Computed values

Within DFT-r2SCAN, Be2CdZnTe4 [I-4] is found to have an E_f of -0.49 eV per atom.
SrYZn [I4/mmm] was studied in PET-OMAD-S (machine-learned potential), where its elastic constant C44 equals 14.13 GPa, its ν_H equals 0.296, its longitudinal acoustic velocity (polycrystalline average) equals 3.373 km/s, its v_t (polycrystal) equals 1.815 km/s and its Debye temperature Θ_D from the average sound velocity equals 192.5 K.
HfSSe [C2/m] (on the lattice of PtSSe) was studied in DFT (LDA), where its average DOS within approximately ±0.2 eV of the Fermi level equals 0.083 states/eV per atom.
Within PBEsol+D3, COSe [R3m, no. 160] (remark: doubtful: it relaxed to a cell whose proportions differ from the given one's by over 8%) is found to have a wavenumber of the lowest-lying optical phonon at the Brillouin zone centre (negative if imaginary) of 114.6 cm⁻¹.
La2PTe [R-3m] was studied in DFT-r2SCAN, where its average DOS within approximately ±0.2 eV of the Fermi level equals 0.439 states/eV per atom, its average v_F equals 5.152 10⁵ m/s, its free-carrier plasma energy averaged over all directions equals 3.406 eV, its intraband plasma frequency ω_p (E ∥ ab) equals 3.732 eV, its intraband plasma energy for polarisation parallel to the c axis equals 2.637 eV and its orientation-averaged ρλ product equals 23.79 10⁻¹⁶ Ω m².
Within PET-OMAD-S (machine-learned potential), BiPO4 [Cmcm] (at 4 GPa) is found to have a volume per atom of 12.8 A^3/atom. In the lab, BiPO4 (P21/m) at ambient pressure shows a volume of 13.44 Å³/atom (diffraction).
MgCu2Zn3 [P6/mmm] was studied in DFT-PBEsol (remark: without LO-TO splitting), where its highest Γ-point phonon frequency equals 306 cm⁻¹.
Within PET-OMAD-S (machine-learned potential), ZrTaAg [P4/nmm] is found to have a G_Hill of 45.83 GPa, a Hill-averaged Young's modulus of 122.8 GPa, an elastic constant C11 of 163.5 GPa, an elastic constant C12 of 115.0 GPa, an elastic constant C13 of 105.0 GPa and an elastic constant C33 of 175.5 GPa.
Within CAM-B3LYP, GePb2Te3 [P-3m1] (at 2 GPa) is found to have a calculated band-gap energy of 3.21 eV.
Within rVV10, LuBrI2 [P21/m, no. 11] (under biaxial strain of +1.5% in the (010) plane, other dimensions fixed) (remark: without LO-TO splitting) is found to have a highest Γ-point phonon frequency of 155 cm⁻¹.
Within DFT-HSE06, ZrSc2O [Cmmm, no. 65] is found to have a volume per atom of 17.7 A^3/atom.
SnInTi6 [P-6m2, no. 187] was studied in DFT-PBEsol (remark: without LO-TO splitting), where its highest Γ-point phonon frequency equals 272 cm⁻¹.